Computed values

Calculations on Ra3SrTi4O12 [I4mm] with HSE06 hybrid DFT yield a bandgap calculated with spin–orbit coupling (SOC) of 3.35 eV.
Calculations on Hf2TiC2 [C2/m] with r2SCAN meta-GGA yield a rigidity modulus of 123 GPa and a Young's modulus E of 298 GPa.
Calculations on ordered CuGaTe1.5S0.5 [C2] with HSE06 hybrid DFT yield a calculated minimum direct band gap of 1.46 eV and a bandgap calculated with spin–orbit coupling (SOC) of 1.31 eV.
With r2SCAN meta-GGA, we obtain for a (0001)-oriented ReOs3 surface [P6_3/mmc] a work function φ of 5.13 eV.
Calculations on a (100)-oriented LiCuGa2Te4 surface [I-4] with the study of adsorption in HSE06 (starting from r²SCAN's structures) yield a CO adsorption energy (HSE06) of -0.44 eV.
Calculations on Cu2TiSe3 [C2/m] with r2SCAN meta-GGA yield a minimum site-exchange energy of two unlike atoms of 1.29 eV.
Calculations on Na2ZnGeS4 [I-4] with r²SCAN+rVV10 yield a heat of formation of -0.98 eV per atom.
With r2SCAN meta-GGA, we obtain for a neutral N monovacancy in Zr3TaN2 [P2_1/m] (N-rich growth conditions) a formation energy E_f of 3.91 eV.
Calculations on a Te monovacancy in BiInTe [Pnma] with the study of a defect (r²SCAN+rVV10, against HSE06's band edges) yield a defect formation energy at mid-gap under the most favorable growth conditions of 1.39 eV.
With r2SCAN meta-GGA, we obtain for ilmenite lithium niobate an energy of the self-trapped electron level below the conduction band edge of 2.10 eV, an electron self-trapping energy of 0.84 eV and an energy level below the CBM of an electron self-trapped on Nb of 2.10 eV.
Calculations on ScPtAl5 [P4/mmm] with r2SCAN meta-GGA yield a net magnetic moment μ of 0.00 μB/atom.
In the lab, BaPr2NiO5 (Immm) shows a volume of 14.85 Å³/atom (diffraction). Calculations on BaPr2NiO5 [Immm] with r²SCAN+U yield a mean atomic volume of 15.2 Å³/atom.